Computed values

1. Al5CuSe8 [F-43m]: DFT-r2SCAN calculated density 4.70 g/cm³, ΔE vs. competing phases 30 meV/atom, cohesive energy per atom 3.91 eV per atom
2. Sn3TeSe5 [P31m]: r²SCAN+rVV10 net spin moment 0.00 μ_B/atom
3. orthorhombic lead(II) oxide: r²SCAN+rVV10 calculated density 9.64 g/cm³, ΔE vs. competing phases -193 meV/atom, cohesive energy per atom 4.24 eV per atom [observed: density 9.64 g/cm³ (yellow, orthorhombic (massicot), 303 K, X-ray), cohesive energy 3.4134 eV per atom (yellow, 0 K)]
4. barium gallate (BaGa2O4) [Ama2], temperature: 300: Boltzmann equation in r²SCAN average lattice thermal conductivity at 300 K from the Boltzmann transport equation with r2SCAN 1.21 W/m·K
5. Ni2Al2Ge [P-3m1]: DFT-r2SCAN minimum directional plasma frequency 3.51 eV, ħω_p (largest principal component) 6.15 eV, square root of the Fermi-surface average of v_F² 7.88 10⁵ m/s, resistivity scaling figure of merit ρ0 × λ 13.7 10⁻¹⁶ Ω m², ρλ along the best axis 10.7 10⁻¹⁶ Ω m², resistivity–mean free path product along the least favorable axis 31.1 10⁻¹⁶ Ω m²
6. Cu4BaAs2 [Cmmm]: r²SCAN+rVV10 average volume per atom 18.1 Å3/atom [observed: Cu4BaAs2 (R-3m): volume 18.09 Å³/atom (diffraction)]
7. Th2GeN2Se2 [R-3m]: DFT-r2SCAN ε∞ 10.07, min ω_opt(Γ) 46 cm^-1, top of the phonon spectrum at Γ with the LO–TO correction applied 607 cm^-1, mean polar phonon frequency 59 cm^-1
8. ordered KSn0.5Ge0.5H3 [Pm], gap: G0W0, wavelength: 1550, thickness: 500: r²SCAN+rVV10 with independent particles and G0W0's gap high-frequency dielectric constant ε∞ in the independent-particle approximation 3.73
9. chalcopyrite In0.5Al0.5As: DFT-HSE06 calculated energy band gap 1.58 eV
10. Ga2TeS2 [I4_1md]: r²SCAN+rVV10 electron density-of-states effective mass 1.07 m_0, electron effective mass in the lightest direction 0.42 m_0, effective electron mass mn* in the direction of largest mass 0.45 m_0, vertical energy gap from the conduction band edge to the next band up 0.99 eV, density of states effective mass of holes mdh 7.42 m_0, mh* along the lightest direction 2.16 m_0
11. lithium scandium tetrafluoride (LiScF4) [P2/c]: DFT-r2SCAN net spin moment 0.00 μ_B/atom
12. antifluorite potassium oxide, gap: G0W0, wavelength: 589, thickness: 500: DFT-r2SCAN calculated EP at the smallest direct gap 3.36 eV
13. Sr2LaN2 [R-3m]: DFT-PBEsol calculated energy band gap 0.00 eV
14. SnPd5P [P4/mmm]: DFT-r2SCAN average volume per atom 15.6 Å3/atom
15. NbNaN2 [P2_1/c]: DFT-r2SCAN formation energy from the elements -1.00 eV per atom
16. Pt2PaTh [P2_1/c]: DFT-PBEsol formation energy from the elements -0.95 eV per atom
17. InHg2Se3I [C2/m]: r²SCAN+rVV10 net spin moment 0.00 μ_B/atom
18. NOF3 [Cc]: r²SCAN+D4 net spin moment 0.00 μ_B/atom
19. Cs2OsO4 [Pnma]: DFT-r2SCAN calculated energy band gap 1.35 eV
20. PtSbP [P2_13]: HSE06+D3 net spin moment 0.00 μ_B/atom
21. Na2GeTeO6 [R3]: a calculation of effective masses (r²SCAN on HSE06's structure, without spin-orbit coupling) avg. mh* 17.09 m_0, electron density-of-states effective mass 0.46 m_0, electron effective mass in the lightest direction 0.40 m_0, effective electron mass mn* in the direction of largest mass 0.66 m_0, vertical energy gap from the conduction band edge to the next band up 3.32 eV, density of states effective mass of holes mdh 28.28 m_0
22. Ga4In5Cs3 [I-4m2]: DFT-r2SCAN formation energy from the elements -0.26 eV per atom
23. AlNaSiS4 [I222]: DFT-r2SCAN (remark: without LO-TO splitting) highest Γ-point phonon frequency 571 cm^-1
24. Cd7Sb2 [R-3m]: r²SCAN+rVV10 average volume per atom 24.7 Å3/atom